Mn4FeGa (Cmmm); r2SCAN; formation energy per atom -0.1 eV per atom
Cu (Fm-3m), (111) surface, slab: large; RPBE (remark: relaxed again to a volume 8% larger than its try's); RPBE-calculated sulfur adsorption energy ΔE_S* -0.91 eV
BaNb2V2O11 (R-3m), (0001) surface, another cut; r2SCAN (remark: may be polar); surface formation energy 1.7 J/m^2
Ba8SrCa7Mo8F56 (P1); r2SCAN+U; shear elastic modulus 19 GPa; Young's modulus of elasticity 51 GPa
cubic Ga1 Li1 Mg1 Pd1 (#216), (110) face; r2SCAN+rVV10; surface formation energy 0.9 J/m^2
rhombohedral C1 N1 Zr2 (#166), (10-14) face; RPBE; RPBE-calculated hydrogen adsorption energy ΔE_H* 0.14 eV; *OH adsorption energy ΔE from RPBE -0.673 eV; difference in adsorption energy (H minus OH) calculated with the RPBE functional 0.81 eV
orthorhombic Pb4 Y5 (#64), (010) face; r2SCAN; surface formation energy 1.0 J/m^2
monoclinic Hf2 O6 Sn1 (#12); r2SCAN+U (on a learned potential's structures, which DFT didn't relax again where its forces were small, with any size correction from that potential's own relaxations) (remark: here with no correction for the supercell's size); 3D O vacancy migration barrier 1.46 eV
MgHf4N5 (C2/m); r2SCAN; total magnetic moment per atom 0.0 μB/atom
cubic In2 O1 Y6 (#225); r2SCAN (remark: the magnetic order is undecided); maximum magnetic moment on an individual atom 0.18 μB; magnetisation μ_0M 0.18 T; abs((N_↑ − N_↓)/(N_↑ + N_↓)) at E_F 62 %; FM stabilisation energy against the most favourable competing order 1 meV per magnetic atom
triclinic Fe2 O14 P4 Sr1 (#2), (112) face; r2SCAN+U+rVV10; surface formation energy 1.0 J/m^2
ScMgIn (P-62m), (11-21) surface; r2SCAN; surface formation energy 1.1 J/m^2
shandite-type Pd3Pb2S2; r2SCAN; mass per unit volume 9.09 g/cm³; energy relative to the most stable decomposition products 9 meV atom⁻¹; E_coh per atom 3.89 eV per atom; N(E_F) 0.26 per eV per atom; vs experiment: Pd3Pb2S2 (laflammeite, monoclinic): density = 9.41 g/cm³ (natural mineral, calculated from X-ray cell)
Mg2GeO4 (Fd-3m), interstitial Li; the study of a defect (r2SCAN, against HSE06's band edges, with one trapped carrier's self-interaction removed); defect formation energy E_f (E_F at midgap, most favorable chemical potentials) 1.70 eV; midgap interstitial formation energy E_form relative to the elemental phase -0.20 eV
La5Sb4Te (Immm); r2SCAN+rVV10; mass per unit volume 6.28 g/cm³; energy relative to the most stable decomposition products 3 meV atom⁻¹; E_coh per atom 5.10 eV per atom; N(E_F) 0.27 per eV per atom
hexagonal Co4 La1 Ni1 (#187); r2SCAN; total magnetic moment per atom 1.1 μB/atom
tetragonal Ac1 Ga1 N1 (#129); r2SCAN; mass per unit volume 8.54 g/cm³; energy relative to the most stable decomposition products 152 meV atom⁻¹; E_coh per atom 4.62 eV per atom; N(E_F) 0.27 per eV per atom
triclinic Fe2 Hf1 Mo6 O24 Tl2 (#2); r2SCAN+U; mass per unit volume 4.73 g/cm³; energy relative to the most stable decomposition products 6 meV atom⁻¹
AsSe2 (C2); r2SCAN; optical dielectric constant 9.44
BaMg2Sb2 (P-3m1); r2SCAN+rVV10; calculated minimum direct band gap 1.93 eV
orthorhombic scandium oxide bromide (#59); optB86b-vdW; total magnetic moment per atom 0.0 μB/atom
monoclinic Cu2 Ge1 S2 Te2 Zn1 (#5), (100) face; HSE06, as a correction to r2SCAN+rVV10 (remark: about 0.5 eV more on a face of like energy); ionisation potential at the HSE06 level 5.01 eV; HSE06 electron affinity of the most stable surface 3.75 eV
orthorhombic tetraindium tritelluride (#58), treated as non-magnetic; r2SCAN; volume per atom 33 Å3/atom; vs experiment: In4Te3 (Pnnm): volume = 31.62 Å³/atom (diffraction)
tetragonal Ag2 K1 S4 Sb1 (#121); HSEsol; formation energy per atom -0.5 eV per atom
orthorhombic C2 F1 N1 O1 S1 (#29); r2SCAN+rVV10; mass per unit volume 1.88 g/cm³; energy relative to the most stable decomposition products 267 meV atom⁻¹; E_coh per atom 5.02 eV per atom
orthorhombic Ag8 Cr1 S8 Sn3 Te4 (#42); HSE06; calculated energy band gap 0.6 eV
tetragonal Au2 Bi4 Tl1 (#136), (201) face; r2SCAN+rVV10 (remark: perhaps lowered by a distortion); surface formation energy 0.5 J/m^2
rhombohedral C3 Hf2 Ta2 (#166), (10-17) face; r2SCAN; surface formation energy 2.1 J/m^2
α-BaZn2As2 (#62); an optimally tuned hybrid with spin-orbit coupling; calculated energy band gap 0.7 eV; vs experiment: BaZn2As2 (tetragonal ThCr2Si2-type (beta), I4/mmm): band gap = 0.23 eV (ceramic, four-probe dc conductivity)
monoclinic Hf1 N3 Sc2 (#12); r2SCAN+rVV10; total magnetic moment per atom 0.0 μB/atom
Sr3Ta2O8 (C2/c), (11-3) surface; r2SCAN; surface formation energy 0.7 J/m^2
Tc3Si (P4/mmm); r2SCAN; formation energy per atom -0.3 eV per atom